Formula; Space group; System; Functional; Remark; Result; observed
ClF3 (chlorine trifluoride); Cmc21; -; rev-vdW-DF2; doubtful; volume 15 Å³ per atom; ClF3 (P21/c): volume 16.09 Å³/atom (diffraction)
MoVC2; P-3m1; -; LAK; -; volume 10 Å³ per atom; -
AuGaI4; C2/m; at 3 gigapascals; PET-MAD-S 1.6+D3(BJ) (machine-learned potential); -; volume 30 Å³ per atom; -
ZnGeTi2O6; R3; -1% biaxial strain in the (0001) plane; GGA-PBEsol; -; electron effective mass 1.77 electron masses; -
Sn2GeSi; P3m1; -; GGA-PBE; doubtful; "shear modulus (Hill average) 31.61 GPa; Young's modulus (Hill average) 78.27 GPa; elastic constant C11 96.07 GPa; elastic constant C12 30.02 GPa; elastic constant C13 20.94 GPa; elastic constant C33 112.7 GPa"; -
Cd3HgZnSe5; Cc; -; PET-OMAD-S (machine-learned potential); -; "transverse speed of sound in a polycrystal 1.666 km/s; elastic Debye temperature 186.1 K"; -
Zr3Si3N8; R3; -; PET-OMat-S (machine-learned potential); without LO-TO splitting; highest zone-center phonon 888 cm⁻¹; -
W3MoS8; -; nanosheet, uniaxial strain of -2% in the sheet plane, transverse to the shortest primitive vector; GGA-PBE; -; calculated band gap 1.9 eV; -
MgAl2SnO6; R32; at 8 GPa; DFT-LDA; -; electron effective mass 0.35 electron masses; -
Cu2Mn2AsSb; P21/m; -3% uniaxial strain along [100]; GGA-PBE; -; "longest distance from Sb to its first shell of neighbours 2.978 Å; mean transverse strain 1.445 %"; -
HfTiNbWN4; P2/m; -; PET-OMat-S (machine-learned potential); without LO-TO splitting; highest zone-center phonon 589 cm⁻¹; -
Ga3P2N; -; nanosheet; r²SCAN; -; electron effective mass 0.14 electron masses; -
PtInGa; F-43m; -; GGA-PBEsol; -; bulk modulus 115 GPa; -
Ge3N4; I-43d; -; GGA-PBE; doubtful: it includes the strain energy of another functional's geometry; formation energy 0.0 eV per atom; Ge3N4 (phase not stated): formation enthalpy -61.9 kJ/mol (298 K)
beta-indium(II) selenide; P63/mmc; -4.5% (0001) biaxial strain; PBE+D3(BJ); -; strain normal to the (0001) plane 2.668 %; -
Ba2YInSe5; Cmc21; -; GGA-PBEsol; -; hole mass (harmonic mean over directions) 0.436 m_e; -
CuAu-ordered copper indium selenide; -; at 2 gigapascals; DFT-LDA; -; calculated band gap 0.0 eV; CuInSe2 (I-42d) at ambient pressure: band gap 1.04 eV (298 K)
CsCl-type RuSi; Pm-3m; -4.5% uniaxial strain along [001], other dimensions held; PET-MAD-S 1.6 (machine-learned potential); without LO-TO splitting; highest zone-center phonon 289 cm⁻¹; -
Hf3ZrO8; P-42m; +2% strain along the [001] axis, no transverse cell relaxation; DFT-LDA; -; calculated band gap 4.4 eV; -
CaF2-type nickel disilicide; -; uniaxially strained by -1.5% along [001]; r²SCAN; without LO-TO splitting; highest zone-center phonon 352 cm⁻¹; -
Ba3Hg3As2P; P-6; -; PET-OMat-S (machine-learned potential); -; volume 30 Å³ per atom; -
In5Sb3Bi2; R3m; -; PET-OMat-S (machine-learned potential); -; bulk modulus 34 GPa; -
Rb2GeS3; C2/m; +1.5% (001) biaxial strain; AM05; -; "energy relative to the unstrained cell 1.426 meV/atom; mean in-plane stress, positive in tension 0.414 GPa"; -
RuCoVSi6; I4mm; -; GGA-PBE; -; "density 4.919 g/cm³; mean distance to the nearest neighbour 2.399 Å; lattice constant a 3.563 Å; lattice constant c 20.18 Å; mean distance from the V site to its 8 nearest neighbours 2.540 Å"; -